DFT results

crystal & symmetry & theory & volume [Å³ per atom] & experimental value \\
\hline
GaSe & C2/m, no. 12 & HSE06+D3 & 24.0 & GaSe (P63/mmc): volume = 24.13 Å³/atom (diffraction) \\